| compound | space group | system | theory | remark | volume [Å³/atom] | experimental value |
|---|---|---|---|---|---|---|
| Fe3PbSb2 | P-6m2 | - | DFT-r2SCAN | - | 20 | - |
| Ca2Au | I4/mmm | - | DFT (LDA) | - | 27 | - |
| PbO | Pmn21 | - | rev-vdW-DF2 | - | 19 | PbO (P4/nmm): volume = 19.84 Å³/atom (diffraction) |
| B2 PtAl | Pm-3m | - | MS-PBEl | - | 14 | - |
| CrLi8 | I4/mmm | - | DFT-PBEsol | - | 19 | - |
| ScGaAlN3 | Imm2 | +0.75% uniaxial strain along [010] | PET-OMat-S (machine-learned potential) | - | 10 | - |
| SbS2 | C2/m | -0.5% biaxial strain in the (001) plane | DFT (LDA) | - | 22 | - |
| Zr6Ti4MgAg | I4/mmm | - | DFT-PBEsol | - | 20 | - |
| SrSnF6 | Fm-3m | - | r2SCAN+SOC | - | 21 | - |
| YHf2N3 | P-3m1 | +1% uniaxial strain along [0001] | SevenNet-0 (machine-learned potential) | - | 13 | - |
| Y2In2BN5 | R-3m | - | DFT-r2SCAN | - | 12 | - |
| RhSc2AlS6 | R-3 | - | vdW-DF2 | - | 20 | - |
| NbPtGe | P21/m | - | DFT-PBEsol | - | 16 | - |
| SrRu2O6 | P-31m | +1.6% biaxial strain in the (10-10) plane | HISS | doubtful: the cells may differ in a second way, such as a distortion that only some of them made, so their differences needn't come from the stated change | 14 | - |
| ZrTaZn4 | F-43m | - | HSE12s | - | 16 | - |
| HgMg5S3Se3 | P3m1 | - | DFT-PBEsol | - | 25 | - |
| NbMo5Ir2 | P-4m2 | - | DFT-r2SCAN | - | 16 | - |
| In4AlAsSb4 | R3m | - | DFT-r2SCAN | - | 33 | - |
| BSi2P | I-42d | - | PET-OMAD-S (machine-learned potential) | - | 15 | - |
| Mn2HgSeTe2 | Cm | - | DFT-r2SCAN | not the ground state | 31 | - |
| TiAg3 | P63/mmc | +1% biaxial strain in the (0001) plane | DFT-HSE06 | doubtful | 18 | - |
| Ga2AlN2As | P3m1 | - | DFT (LDA) | - | 14 | - |
| ordered In0.6Ga0.4Bi | R3m | - | DFT-r2SCAN | - | 36 | - |
| kesterite Cu2ZnSnSe4 | I-4 | +1% biaxial strain in the (100) plane | PET-OMat-S (machine-learned potential) | - | 24 | unstrained Cu2ZnSnSe4 (I-42m): volume = 22.93 Å³/atom (diffraction) |
| Ba2FeSbO6 | Fm-3m | - | PET-OMat-S (machine-learned potential) | not the ground state | 14 | - |
| ZnAl2O4 | Imma | - | DFT-PBEsol | - | 10 | ZnAl2O4 (Fd-3m): volume = 9.44 Å³/atom (diffraction) |
| Be5NbO6 | C2/m | - | r2SCAN+D3(BJ)-ATM | - | 8 | - |
| MgHfPtZn | F-43m | - | DFT-HSE06 | - | 17 | - |
| zinc-blende cobalt mononitride | - | - | optB88-vdW | - | 10 | - |
| ordered Cd0.75Zn0.25S | P-43m | - | DFT-PBEsol | - | 23 | - |
| lanthanum silver oxysulfide | Cmme | - | DFT-PBEsol | - | 19 | LaAgOS (P4/nmm): volume = 18.53 Å³/atom (diffraction) |
| PdPt5Ag2 | Immm | -0.8% uniaxial strain along [001] | HISS | - | 15 | - |